Calculated properties

indium gallium aluminum arsenide In$_{4}$GaAlAs$_{6}$ (space group P3m1) | PBEsol | V/N 26.4 Å3/atom
In2PBi (space group R3m), -2.4% uniaxial strain along [11-20] | PBE | near-Fermi-level density of states (DOS, window half-width ≈ 0.2 eV) 0.153 states/eV per atom | mean Fermi speed 3.971 10⁵ m/s
hafnium platinum selenide HfPtSe$_{4}$ (space group P2/m) | PBE+D3(BJ) | bulk modulus 39 GPa
tetragonal WSi2 (space group I4/mmm), +2% uniaxial strain along [001] | LDA (VWN) | near-Fermi-level density of states (DOS, window half-width ≈ 0.2 eV) 0.108 states/eV per atom
BaRuO$_{2}$S (space group P4/mmm) | PBE | calculated bandgap 0.00 eV
platinum silicide Pt$_{2}$Si (space group P6$_{3}$/mmc) | AM05 | near-Fermi-level density of states (DOS, window half-width ≈ 0.2 eV) 0.413 states/eV per atom
RuRhCo$_{2}$ intermetallic (space group Cm), -1% (010) biaxial strain | PBE | a 9.381 Å | unit-cell parameter b 2.671 Å | c-axis lattice parameter 4.438 Å | ρ$_{calc}$ 10.88 g/cc | average distance from each atom to its closest neighbor 2.528 Å | min. Co–1NN distance 2.503 Å
Li3OCl (space group Pm-3m), +0.75% biaxial strain in the (111) plane | PBEsol | strain energy E$_{s}$ 0.310 meV/atom | mean in-plane stress σ$_{∥}$ (positive = tensile) 0.973 GPa
cobalt platinum nickel silicide CoPt$_{2}$NiSi$_{2}$ (space group R3m), under an applied pressure of 6 GPa | r2SCAN | a 4.050 Å | c-axis lattice parameter 17.52 Å | ρ$_{calc}$ 11.28 g/cc | average distance from each atom to its closest neighbor 2.296 Å | min. Si–1NN distance 2.214 Å | longest Si bond length in the first coordination shell 2.819 Å
MnFeCo$_{2}$ intermetallic (space group Cmm2) | PBE | magnetic moment 1.92 μ_B/atom
Ti$_{2}$Si$_{3}$C$_{5}$ (space group P3m1), under uniaxial strain of +0.8% in the [1$\bar{1}$00] direction | MACE-MPA-0 (machine-learned potential) | V/N 11.7 Å3/atom
Si | Tersoff (force field) | V/N 20.0 Å3/atom [observed: volume 20.02 Å³/atom (298 K, diffraction)]
MnSe (space group Cmc21), +1% uniaxial strain along [010] | PBEsol | a 4.042 Å | unit-cell parameter b 6.890 Å | c-axis lattice parameter 6.656 Å | ρ$_{calc}$ 4.798 g/cc | average distance from each atom to its closest neighbor 2.462 Å | min. Se–1NN distance 2.462 Å [observed: unstrained MnSe (Fm-3m): density 5.45 g/cm³]
strontium aluminum vanadium oxide Sr$_{2}$AlVO$_{6}$ (space group Fm$\bar{3}$m) | CHGNet 0.3.0 (machine-learned potential) (remark: without LO-TO splitting) | highest-frequency Γ mode without LO–TO splitting 646 cm-1
strontium titanium tin oxide Sr$_{2}$TiSnO$_{6}$ (space group P4/mcc) | PBE0 (remark: doubtful: it includes the strain energy of another functional's geometry) | energy relative to the I4/m ordering 7.869 meV/atom
HfFe6Ge6 (space group P6/mmm) | PBE | ρ$_{calc}$ 8.774 g/cc | average distance from each atom to its closest neighbor 2.522 Å | a 5.062 Å | c-axis lattice parameter 8.096 Å | mean bond length between the Hf site and its 20 nearest neighbours 3.094 Å [observed: a = 5.025, c = 8.015 Å (diffraction)]
potassium sulfide KS (space group P$\bar{6}$2m) | PW91 | calculated lowest direct bandgap 1.725 eV
hafnium titanium tantalum nitride HfTi$_{2}$TaN$_{4}$ (space group P3m1) | PET-OMAD-S (machine-learned potential) | formation energy from the elements -1.74 eV atom⁻¹
SbPbBiO$_{6}$ (space group P312) | MACE-MPA-0 (machine-learned potential) | C44 33.43 GPa | Poisson's ratio (Voigt–Reuss–Hill average) 0.300 | longitudinal sound velocity v$_{l}$ (polycrystalline) 4.212 km s⁻¹ | shear sound speed (polycrystalline) 2.251 km s⁻¹ | elastic Debye temperature θ$_{D}$ 296.6 K
TmHo$_{2}$Fe$_{3}$Al$_{8}$ intermetallic (space group Immm) | PBE | a 4.290 Å | unit-cell parameter b 9.432 Å | c-axis lattice parameter 12.15 Å
GaVC2 (space group P6_3mc, No. 186) | RPBE | formation energy from the elements 0.32 eV atom⁻¹
GeSi3O8 (space group Immm), +3% shear strain between [010] and [001] | PBE | direction-averaged hole mass m$_{h}$ (harmonic mean) 1.357 m_0 | strain energy E$_{s}$ 2.186 meV/atom | stress in shear 2.746 GPa
ordered MoS0.5Se0.5Te (space group P3m1, No. 156), +1% (0001) biaxial strain | PBE0 (remark: doubtful) | calculated lowest direct bandgap 1.032 eV
palladium cobalt silicide PdCoSi (space group P$\bar{6}$2m) | PET-OMat-S (machine-learned potential) | formation energy from the elements -0.51 eV atom⁻¹